Computed values

Task: estimate the r²SCAN result for hexagonal Zr$_5$Sn$_3$O [P6$_3$/mcm].
Answer: total magnetic moment per atom 0.0 μB/atom

Task: estimate the r²SCAN result for tetragonal Li$_2$ZnGe$_2$Si$_2$ [I$\bar{4}$].
Answer: crystallographic density D$_x$ 3.88 g/cm3, ΔE vs. competing phases 79 meV per atom and cohesive energy (E$_{coh}$) 3.24 eV per atom

When TaRhSi (Pnma) is measured, the volume is 14.51 Å³/atom (diffraction).
Q: What does r²SCAN give for hexagonal TaRhSi [P$\bar{6}$2m]?
A: The mean atomic volume is 15 Å³ per atom.

Q: What does HSE give for tetragonal KAcPd$_2$O$_4$ [P4/mmm]?
A: The calculated minimum direct energy gap is 1.72 eV.

Q: What does HSE give for monoclinic Li$_2$Hf$_3$O$_7$ [P2$_1$/m]?
A: The ΔH$_f$ is -3.1 eV per atom.

Q: What does r²SCAN give for tetragonal Cu$_2$VO$_4$ [I4$_1$/amd]?
A: The mean atomic volume is 11 Å³ per atom.

Task: estimate the r2SCAN+rVV10 result for hexagonal BaTa$_2$WSe$_6$ [P6$_3$22].
Answer: ΔH$_f$ -1.1 eV per atom

Q: What does r2SCAN+U give for Ca4Mn2RuO9 [P1]?
A: The ΔH$_f$ is -2.5 eV per atom.

Q: What does r2SCAN+U give for tetragonal RbCrCl$_3$ [P4/mbm]?
A: The crystallographic density D$_x$ is 3.18 g/cm3 and the ΔE vs. competing phases is 6 meV per atom.

Task: estimate the r²SCAN result for trigonal Bi$_2$Mn$_2$Se$_5$ [P$\bar{3}$m1].
Answer: mean atomic volume 28 Å³ per atom

Q: What does r²SCAN give for GdPdPt3 [C2]?
A: The ΔH$_f$ is -0.8 eV per atom.

Q: What does r²SCAN give for BaAgZnSb2 [P4/nmm]?
A: The crystallographic density D$_x$ is 6.61 g/cm3, the ΔE vs. competing phases is 84 meV per atom, the cohesive energy (E$_{coh}$) is 2.83 eV per atom and the total DOS at the Fermi energy is 0.32 per eV per atom.

Q: What does r²SCAN give for tetragonal RbLiMgI$_4$ [I$\bar{4}$]?
A: The mean atomic volume is 43 Å³ per atom.

Task: estimate the PBEsol+DMFT at 600 K, paramagnetic result for orthorhombic CoICl [I2$_1$2$_1$2$_1$] (double counting: following, kelvin: 600).
Answer: band gap of the paramagnetic state from DMFT 3.9 eV, largest persistent on-site moment along one axis in the paramagnetic DMFT solution 2.9 Bohr magnetons and maximum instantaneous local moment along a single axis (DMFT) 2.89 Bohr magnetons

Q: What does HSE06+D3 give for triclinic PdPtBr$_4$ [P$\bar{1}$]?
A: The ΔH$_f$ is -0.3 eV per atom.

Q: What does r2SCAN+rVV10 give for triclinic Rb$_2$CuHgBr$_6$ [P1] (metal: Li, role: cathode)?
A: The V$_{avg}$ (vs. Li, lower cutoff 1.5 V) is 2.68 V, the specific capacity Q for Li at potentials ≥ 1.5 V is 117 mAh/g and the ΔV/V$_0$ after Li uptake to a lower cutoff of 1.5 V is 12 %.